tetragonal lithium orthophosphate (Li₃PO₄) (space group I4/mmm) / DFT (PBE) / heat of formation -1.89 eV per atom [lab value: Li3PO4 (Pmn21): formation enthalpy = -2096 kJ/mol (powder, 298.15 K, evaluated thermochemical data)]
orthorhombic CdSnHg₂Se₄ (space group Pmmm), (001)-plane biaxial strain: -1.5% / MACE-MPA-0 (machine-learned potential) / mean atomic volume 24.7 Å³ per atom